| Formula | Symmetry | System | Method | Remark | Result | experiment |
|---|---|---|---|---|---|---|
| InGa2Al3P6 | Cm | - | PET-OMat-S+D3(BJ) (machine-learned potential) | - | enthalpy of formation -0.45 eV per atom | - |
| half-Heusler YAuSn (110) surface | - | thickness t = 7.0 Å | PBEsol | - | E_vac − E_F 4.13 eV | - |
| ordered Sc₂In₀.₅Ga₀.₅ | P6̄m2 | - | PBE | - | atomic volume 21.9 A^3/atom | - |
| corundum-type indium sulfide | - | Ge_In, substituted fraction x = 1/12 | LDA | doubtful: the moment doesn't fit the electron count, so bands are partly filled on this k-mesh | total magnetization of the cell 0.879 μB; max. atomic spin moment m_s 0.158 μB | - |
| ScAlN2 | R-3m | Si substituting for N, 25% Si | PBE | - | computed HOMO-LUMO gap 0.000 eV | - |
| CuPt-ordered GaAs₀.₅Sb₀.₅ | - | V_Sb⁰, supercell of 52 atoms | PBE | - | near-Fermi-level density of states (DOS, window half-width ≈ 0.4 eV) 0.111 states/eV per atom | - |
| AuZn | P63/mmc | (10-10) surface, 10.2 Å film | RPBE | - | near-Fermi-level density of states (DOS, window half-width ≈ 0.2 eV) 0.173 states/eV per atom | - |
| ordered CdS₀.₅Se₀.₅ | P4/nmm | - | LDA | doubtful: it includes the strain energy of another functional's geometry | enthalpy of formation -0.51 eV per atom | - |
| CoSi₂ (cobalt disilicide) | P4/mmm | (110) facet, thickness t = 9.5 Å | PBEsol | - | magnetization M 0.00 μB per atom | - |
| Mg2SnS3 | P-3m1 | - | PET-OMat-S (machine-learned potential) | - | enthalpy of formation -1.04 eV per atom | - |
| HfO₂ (hafnium oxide) | P3̄m1 | - | LDA | - | atomic volume 13.4 A^3/atom | HfO2 (P21/c): volume 11.53 Å³/atom (diffraction) |
| AgCu₂Cl₃ (100) surface | I4̄m2 | thickness t = 7.5 Å | PBEsol | - | electron affinity χ 4.34 eV | - |
| ordered Ta₀.₅Nb₀.₅N | Pc | - | r2SCAN | - | enthalpy of formation -1.33 eV per atom | - |
| RuNi₂Si₆ | P3̄m1 | - | PET-OMat-S (machine-learned potential) | - | enthalpy of formation -0.35 eV per atom | - |
| ordered IrIn₁.₂₅Ga₀.₇₅ | P4̄3m | Hᵢ⁰, supercell of 48 atoms | PBEsol | - | near-Fermi-level density of states (DOS, window half-width ≈ 0.4 eV) 0.462 states/eV per atom | - |
| In₃Ga₂As₃Sb₂ (112̄0) surface | R3m | thickness t = 8.6 Å | HSE06 | - | computed E_g (direct) 1.420 eV | - |
| TiAu₂ (001) surface | I4/mmm | thickness t = 4.2 Å | AM05 | - | E_vac − E_F 4.78 eV | - |
| ordered Ta₀.₅Nb₀.₅C | R3̄m | Nᵢ⁰, supercell of 28 atoms | PBEsol | - | near-Fermi-level density of states (DOS, window half-width ≈ 0.4 eV) 0.311 states/eV per atom | - |
| θ-Al₂Cu | - | Hᵢ⁰, supercell of 24 atoms | PBE | - | near-Fermi-level density of states (DOS, window half-width ≈ 0.4 eV) 0.315 states/eV per atom | - |
| SnGe₂SeTe₂ | P3m1 | V_Sn⁰, pure-element reservoirs, 24-atom supercell | LDA | doubtful | defect formation energy 0.93 eV | - |
| stishovite (SiO2) | P42/mnm | (110) surface, 5.9 Å film | GLLB-SC | - | computed bandgap energy 7.55 eV | bulk SiO2 (P42/mnm): optical gap 8.75 eV (single crystal, 290 K, optical absorption threshold) |
| cubic gallium antimonide (110) surface | - | thickness t = 8.8 Å | revPBE | doubtful: it includes the strain energy of another functional's geometry | E_surf 0.39 J/m² | - |
| CuPt-ordered InSb₀.₅As₀.₅ (112̄0) surface | - | thickness t = 6.8 Å | PBE | - | electron affinity χ 4.36 eV | - |
| lonsdaleite (carbon) | P6₃/mmc | Fᵢ⁰, supercell of 72 atoms | PBEsol | doubtful: the moment doesn't fit the electron count, so bands are partly filled on this k-mesh | total magnetization of the cell 0.703 μB; max. atomic spin moment m_s 0.066 μB | - |